tetragonal Au1 In5 La1 in #123 by r2SCAN+SOC → ΔHf -0.46 eV per atom
tetragonal Bi5 Cu4 U2 in #139 by PBEsol (remark: not the ground state) → volume 22.2 Å³/atom
NiPtPdCu in F-43m by HSE06 → net magnetization 0.42 μB/atom
hexagonal Cu3 In3 Pd2 in #189 by MGGAC → density of states within about 0.2 eV of the Fermi energy 0.200 states/eV per atom
hexagonal Bi1 Se1 Te1 Tl1 in #187 by PBEsol → C13 28.00 GPa, C33 56.25 GPa, C44 23.41 GPa, polycrystalline Poisson's ratio ν (Hill average) 0.297, polycrystalline longitudinal sound velocity 2.753 km/s, polycrystalline transverse sound velocity 1.480 km/s
Cs3H2F in P-3m1 by PET-MAD-S 1.6 (machine-learned potential) → lowest ω_opt(Γ) (< 0 if imaginary) 37.70 cm⁻¹
rhombohedral Al5 Ga3 Rh8 in #146 by PBEsol → elastic Debye temperature θD 425.4 K
Ca3BiClBr2 in P4/mmm by HSE06 → calculated Eg (direct) 2.500 eV, directional harmonic mean hole mass ⟨1/mh*⟩⁻¹ 0.345 mₑ
orthorhombic As1 Ni1 Zn1 in #31 by revTPSS (remark: doubtful: it includes the strain energy of another functional's geometry) → ΔE (vs. F-43m phase) 37.11 meV per atom
tetragonal Bi1 Ni1 Pd6 in #123 by LDA (remark: without LO-TO splitting) → ω_max(Γ) 229 cm⁻¹
rhombohedral Al1 H3 in #167, under 20 GPa by GW (G₀W₀@PBEsol) → calculated Eg (direct) 5.244 eV [experiment: Al1 H3 (R-3c) at ambient pressure: optical gap = 3.72 eV (powder, UV-vis diffuse reflectance absorption edge)]
tetragonal Hf1 Sb1 V1 in #139, biaxial ε∥ = -0.5%, (110) plane by r2SCAN → volume 19.0 Å³/atom
trigonal Hf2 S6 Ti1 in #162 by r2SCAN+rVV10 → C33 39.78 GPa, C44 11.16 GPa, polycrystalline Poisson's ratio ν (Hill average) 0.218
tetragonal Co4 Pt1 Si5 in #83 by PBEsol → theoretical density 8.498 g/cm³, avg. NN distance rNN 2.377 Å, lattice parameter along the a axis 6.436 Å, unit-cell edge length c 2.695 Å, average of the 14 shortest interatomic distances from the Pt site 2.683 Å
Cu2SrSnSe4 in I-42m by r2SCAN → directional harmonic mean hole mass ⟨1/mh*⟩⁻¹ 0.689 mₑ
triclinic C2H7N3O2 in #2, under 4 GPa by HISS → calculated Eg (direct) 5.483 eV, directional harmonic mean hole mass ⟨1/mh*⟩⁻¹ 2.432 mₑ
tetragonal Fe2 Mn5 Ni7 in #123 by HSE06 (remark: doubtful: it includes the strain energy of another functional's geometry) → ΔHf -0.29 eV per atom
monoclinic Be1 Hg1 Pb1 Se3 in #8 by MACE-MPA-0 (machine-learned potential) → volume 27.9 Å³/atom
triclinic Cu13 Pd2 in #2 by MEAM (force field) → volume 11.9 Å³/atom
monoclinic Cd1 Cs4 Ge2 Zn1 in #12, biaxial ε∥ = +3%, (001) plane by r2SCAN → directional harmonic mean hole mass ⟨1/mh*⟩⁻¹ 0.773 mₑ, E_strained − E_unstrained 4.574 meV per atom, avg. in-plane stress (+ = tension) 0.598 GPa
Ag2CdSiSe2Te2 in Fmm2, +2% biaxial strain in the (001) plane by HSE06 → maximum first-shell bond length around selenium 2.806 Å, strain perpendicular to the (001) plane -2.632 %
rhombohedral C3 Pb1 Si1 in #160, with the lattice vectors of GeSiC3 by r2SCAN+rVV10 → avg. NN distance rNN 1.776 Å, mean first-shell distance at the Pb site 2.160 Å
hexagonal Te1 Zn1 in #181, under 2 GPa by bond-order (force field) (remark: doubtful: it relaxed to a cell whose proportions differ from the given one's by over 8%) → volume 23.9 Å³/atom [experiment: Te1 Zn1 (F-43m) at ambient pressure: volume = 28.22 Å³/atom (diffraction)]
cubic Ag2 Br6 Ir1 in #225 by PBEsol → density of states within about 0.2 eV of the Fermi energy 0.660 states/eV per atom